Simulation summary

Within PBEsol, ordered Zn$_{0.5}$Cd$_{0.5}$Ga$_{0.5}$Al$_{1.5}$O$_4$ in R3m, No. 160 (-0.75% biaxial strain in the (0001) plane) (remark: without LO-TO splitting) is found to have a maximum zone-center phonon frequency (no LO-TO splitting) of 798 cm⁻¹.
Within LDA, Os in P63/mmc (+2% biaxial strain in the (11-20) plane) (remark: without LO-TO splitting) is found to have a maximum zone-center phonon frequency (no LO-TO splitting) of 195 cm⁻¹.
When ScN (Fm-3m) is measured, the highest zone-centre phonon is 340.7 cm⁻¹ (film, spectroscopic ellipsometry). B1 scandium nitride (+2% biaxial strain in the (111) plane) was studied in PBE (remark: without LO-TO splitting), where its maximum zone-center phonon frequency (no LO-TO splitting) equals 252 cm⁻¹.
GaAl2Sb2As in Imm2 was studied in PET-OMat-S (machine-learned potential) (remark: without LO-TO splitting), where its maximum zone-center phonon frequency (no LO-TO splitting) equals 335 cm⁻¹.
BaSrTiSnO$_6$ in Pmmm, No. 47 (at 7.5 GPa) was studied in rigid-ion Morse (force field) (remark: without LO-TO splitting), where its maximum zone-center phonon frequency (no LO-TO splitting) equals 808 cm⁻¹.
A sheet of GeBiSbTe4 was studied in PBEsol (remark: without LO-TO splitting), where its maximum zone-center phonon frequency (no LO-TO splitting) equals 184 cm⁻¹.
Within PBEsol, NiAg in R$\bar{3}$m, No. 166 (remark: without LO-TO splitting) is found to have a maximum zone-center phonon frequency (no LO-TO splitting) of 250 cm⁻¹.
cubic AlPt$_3$ (on the lattice of FePt3) was studied in SevenNet-0 (machine-learned potential) (remark: without LO-TO splitting), where its maximum zone-center phonon frequency (no LO-TO splitting) equals 175 cm⁻¹.
Within WC, a nanosheet of Cd$_2$ZnCl$_6$ (+2.4% biaxial strain in its plane) (remark: without LO-TO splitting) is found to have a maximum zone-center phonon frequency (no LO-TO splitting) of 251 cm⁻¹.
Within MACE-MPA-0 (machine-learned potential), Na2Mn3NbO8 in R-3m (remark: not the ground state; without LO-TO splitting) is found to have a maximum zone-center phonon frequency (no LO-TO splitting) of 635 cm⁻¹.
Within PBE, TaWMo$_2$ in P2/m, No. 10 (remark: without LO-TO splitting) is found to have a maximum zone-center phonon frequency (no LO-TO splitting) of 234 cm⁻¹.
Within PET-OMat-S (machine-learned potential), a nanosheet of ordered W$_{0.5}$Mo$_{0.5}$S$_2$ (-2% biaxial strain in its plane) (remark: without LO-TO splitting) is found to have a maximum zone-center phonon frequency (no LO-TO splitting) of 456 cm⁻¹.